Computed values

We ran GGA-PBEsol on ScTa3C3 (I4132) and found that its shear modulus of elasticity is 148 GPa and its modulus of elasticity is 367 GPa.

We ran GGA-PBEsol on CrB-type tungsten monoboride and found that its shear modulus of elasticity is 203 GPa and its modulus of elasticity is 514 GPa. Experiment gives it a Young's modulus of 608 GPa (β, orthorhombic Bf CrB-type).

When AsFe9Ge2 (P63/mmc) is calculated with r²SCAN, the shear modulus of elasticity is 53 GPa and the modulus of elasticity is 140 GPa.

When LiMnPd14S16 (C2) is calculated with r²SCAN, the shear modulus of elasticity is 31 GPa and the modulus of elasticity is 84 GPa.

We ran r²SCAN on NbNi2Pd (P21/m) and found that its shear modulus of elasticity is 90 GPa and its modulus of elasticity is 239 GPa.

When As16Co7IrO48 (C2/m) is calculated with r2SCAN+U, the shear modulus of elasticity is 85 GPa and the modulus of elasticity is 218 GPa.

When AlNaSe3SiTe (P1) is calculated with r2SCAN+rVV10, the shear modulus of elasticity is 11 GPa and the modulus of elasticity is 27 GPa.

When Hg2K (P6/mmm) is calculated with r²SCAN, the shear modulus of elasticity is 7 GPa and the modulus of elasticity is 18 GPa.

When CNb3Si3W2 (P63/mcm) is calculated with r²SCAN, the shear modulus of elasticity is 123 GPa and the modulus of elasticity is 316 GPa.

We ran r²SCAN on Pd9TaTi6 (P4/nmm) and found that its shear modulus of elasticity is 52 GPa and its modulus of elasticity is 143 GPa.

When Al3KLi2O10Si2 (C2) is calculated with r²SCAN, the shear modulus of elasticity is 28 GPa and the modulus of elasticity is 69 GPa.

When B16Cu16S31Si (P2) is calculated with r²SCAN, the shear modulus of elasticity is 65 GPa and the modulus of elasticity is 165 GPa.

We ran r²SCAN on Al5Cu2Ni3 (P4/mmm) and found that its shear modulus of elasticity is 79 GPa and its modulus of elasticity is 205 GPa.

We ran r2SCAN+U on Mn5O8 (C2/m) and found that its shear modulus of elasticity is 60 GPa and its modulus of elasticity is 161 GPa.

We ran r2SCAN+rVV10 on Nb2O5 (C2/m) and found that its shear modulus of elasticity is 26 GPa and its modulus of elasticity is 69 GPa. When Nb2O5 (P2/m) is measured, the shear modulus is 58.5 GPa (polycrystal, 295 K, sonic resonance). When Nb2O5 (phase not stated) is measured, the Young's modulus is 150 GPa (ceramic, 293 K, hot pressed, approximate).

When BaSr3Ag4 (Pm) is calculated with r²SCAN, the shear modulus of elasticity is 14 GPa and the modulus of elasticity is 36 GPa.